Simulation summary

| formula | symmetry | method | remark | result | measured |
|---|---|---|---|---|---|
| MnPt | R-3m | r2SCAN | not the ground state | bulk modulus 168 GPa | - |
| rock-salt titanium mononitride | - | AM05 | - | volume 9.3 Å³ per atom | volume 9.49 Å³/atom (diffraction) |
| As3Ga4P | R3m | MACE-MPA-0 (machine-learned potential) | - | formation energy -0.37 eV per atom | - |
| NbP2Ta | P3m1 | LDA | doubtful: it includes the strain energy of another functional's geometry | formation energy -0.16 eV per atom | - |